Computed values

[r²SCAN] AlBSb2 (R3m), +2.25% biaxial strain in the (10-10) plane: theoretical band gap = 0.00 eV
[HSE06+D3] AlClSe (Pmmn): theoretical smallest direct gap = 2.333 eV, median energy of the optical transitions = 8.052 eV
[MACE-MPA-0 (machine-learned potential)] CoMnV6 (Amm2): transverse speed of sound in a polycrystal = 2.960 km/s, elastic Debye temperature = 426.1 K
[MACE-MPA-0 (machine-learned potential)] zircon-type HfO4Si: volume = 11.0 Å³ per atom [experimental value: volume = 10.73 Å³/atom (diffraction)]